{"formula": "MgCd2HgSe4", "sg": "Cm", "xc": "HSE06@PBE", "computed band gap [eV]": 1.40}
{"formula": "CdZnBr2I2", "sg": "Pmm2", "xc": "PBE+D3(BJ)", "computed band gap [eV]": 1.94}
{"formula": "B1 GaN", "xc": "LAK", "Poisson's ratio (Hill average)": 0.242, "longitudinal speed of sound in a polycrystal [km/s]": 6.834, "transverse speed of sound in a polycrystal [km/s]": 3.989, "elastic Debye temperature [K]": 619.7, "experimental value": "GaN (P63mc): Poisson's ratio 0.183 (298 K), longitudinal speed of sound 7.799 km/s (single crystal, average of measured single-crystal elastic constants), transverse speed of sound 4.44 km/s (from the single-crystal elastic constants); GaN (wurtzite, P63mc): Debye temperature 600 K"}
{"formula": "AlCu", "sg": "Pmmn", "case": "+3.6% biaxial strain in the (010) plane", "xc": "PBEsol", "computed band gap [eV]": 0.00, "experimental value": "unstrained AlCu (body-centered orthorhombic): band gap 0 eV (metallic, no gap)"}